DFT results

BCGePTi4 [P3m1, #156], 1 + 1 superlattice
functional: r2SCAN
formation enthalpy: -0.9 eV atom⁻¹

O2Zr [Pnma, #62]
functional: DD-r2SCANH
calculated E_gap: 6.7 eV
measured: O2Zr (phase not stated): band gap = 5.8 eV (indirect)

As2In2SSeZn2 [Pm, #6], 2 + 2 superlattice
functional: HSE06
cell volume per atom: 25 Å^3/atom

Ba4Mg3Cd [Im-3m]
functional: PBEsol
D(E) averaged from about 0.4 eV below to about 0.4 eV above EF: 0.933 states/eV per atom

Co2Ir3Pt [P3m1, #156]
functional: HSE06
remark: doubtful: the cells may be in different spin or electronic states, so their differences needn't come from the stated change
spin polarization P close to the Fermi level: -3.26 %
largest atomic spin magnetic moment: 2.295 μ_B

AlB2-type B2Zr
functional: r2SCAN
D(E) averaged from about 0.4 eV below to about 0.4 eV above EF: 0.100 states/eV per atom
Voigt–Reuss–Hill shear modulus: 238.2 GPa
Young's modulus E in the Hill approximation: 538.6 GPa
C11: 577.7 GPa
C12: 54.77 GPa
C13: 121.4 GPa
measured: shear modulus = 221 GPa, Young's modulus = 500 GPa (298 K, common value for TiB2, B2Zr and HfB2), C11 = 567.8 GPa (single crystal, 300 K), C12 = 56.9 GPa (single crystal, 300 K), C13 = 120.5 GPa (single crystal, 300 K)

Bi2Ga2Sn [I4/mmm, #139]
functional: HSE06
D(E) averaged from about 0.4 eV below to about 0.4 eV above EF: 0.402 states/eV per atom

As2Ir2LaY [Pmm2, #25], 2 + 2 superlattice
functional: PET-MAD-S 1.6 (machine-learned potential)
bulk modulus K: 127 GPa

hexagonal O3Y2 [P-3m1, #164]
functional: HSE06
C44: 87.22 GPa
Hill-averaged Poisson ratio: 0.352
longitudinal sound velocity vl (polycrystalline): 6.249 km s⁻¹
isotropic aggregate VS: 2.984 km s⁻¹
Debye temperature ΘD from the average sound velocity: 420.4 K
measured: O3Y2 (Ia-3): Poisson's ratio = 0.3, longitudinal speed of sound = 6.931 km/s (polycrystal, 99.7% dense, ultrasonic), transverse speed of sound = 3.67 km/s (polycrystal, 99.99% dense, ultrasonic pulse-echo); O3Y2 (cubic, Ia-3): Debye temperature = 487.1 K (polycrystal, 298 K, from elastic constants, resonance)

AsGaHRb [P63mc, #186]
functional: rSCAN
calculated E_gap: 1.4 eV

Co2CuPdPtSi [Pmm2, #25], 1 + 1 superlattice
functional: PBEsol+DMFT
largest local d moment surviving at long times in the paramagnet: 1.027 μ_B
maximum equal-time d-shell moment: 1.626 μ_B
mass enhancement m*/m: 2.822

Pd2V [Immm, #71]
functional: PBEsol+DMFT
largest local d moment surviving at long times in the paramagnet: 0.582 μ_B
maximum equal-time d-shell moment: 2.075 μ_B
mass enhancement m*/m: 1.453

GdO4V [I41/amd, #141]
functional: HSE06
remark: doubtful
hole eff. mass (directional harmonic avg.): 4.372 m0

CoGe2NiZr2 [P21/c, #14], 2 + 2 superlattice
functional: PBEsol
cell volume per atom: 15 Å^3/atom

CaCl3Na [R3c, #161]
functional: MACE-MPA-0 (machine-learned potential)
formation enthalpy: -2.3 eV atom⁻¹

GeNi6Si [R-3m, #166], 2 + 2 superlattice
functional: r2SCAN
D(E) averaged from about 0.4 eV below to about 0.4 eV above EF: 0.627 states/eV per atom

BrClI2Ti [Cmmm, #65], 1 + 1 superlattice
functional: rev-vdW-DF2
remark: doubtful: the gap is so narrow that the bands may be inverted
electron band mass: 0.39 m0

AgAsIn3SbSe2 [Pmm2, #25], 1 + 1 superlattice
functional: r2SCAN
cell volume per atom: 30 Å^3/atom

MnMoCo2Ni4 [P4/mmm], 1 + 1 superlattice
functional: BLYP
D(E) averaged from about 0.4 eV below to about 0.4 eV above EF: 0.969 states/eV per atom
spin polarization P close to the Fermi level: 5.10 %
largest atomic spin magnetic moment: 2.991 μ_B

TaFe2Ni2Zn [P-4m2], 2 + 2 superlattice
functional: r2SCAN
remark: doubtful
formation enthalpy: -0.1 eV atom⁻¹

GeSiWZr2 [Pmc21, #26], 2 + 2 superlattice
functional: TPSS
remark: doubtful: it includes the strain energy of another functional's geometry
formation enthalpy: -0.7 eV atom⁻¹

PtRh2Ti4 [R-3m, #166]
functional: PET-OMat-S (machine-learned potential)
formation enthalpy: -0.6 eV atom⁻¹

Cu2O3 [Fdd2, #43]
functional: HSE06
calculated E_gap: 1.4 eV

MoWB4 [R3m], 1 + 1 superlattice
functional: r2SCAN
cell volume per atom: 9 Å^3/atom